DFT results

| formula | symmetry | theory | remark | top zone-centre optical mode [cm^-1] | lab value |
|---|---|---|---|---|---|
| CdI2-type SiS2 | P-3m1 | r2SCAN+rVV10 | without LO-TO splitting | 576 | SiS2 (bulk chain structure of edge-sharing tetrahedra, Ibam): highest zone-centre phonon = 630 cm⁻¹ (Raman) |
| Zn4MnS5 | #156 | r2SCAN | without LO-TO splitting | 345 | - |
| CsSbClF3 | #121 | r2SCAN | without LO-TO splitting | 560 | - |
| BaCaMgF6 | #163 | r2SCAN | has imaginary modes; without LO-TO splitting | 508 | - |
| Sr2CdZnO2S2 | P3m1 | r2SCAN | without LO-TO splitting | 600 | - |
| BaCaFeN2 | C2/m | r2SCAN | without LO-TO splitting | 612 | - |
| rock-salt InP | Fm-3m | r2SCAN | without LO-TO splitting | 157 | InP (zincblende, F-43m): highest zone-centre phonon = 308.2 cm⁻¹ (4.2 K, quoted from earlier work) |
| Ba3HoRu2O9 | #194 | r2SCAN | without LO-TO splitting | 797 | - |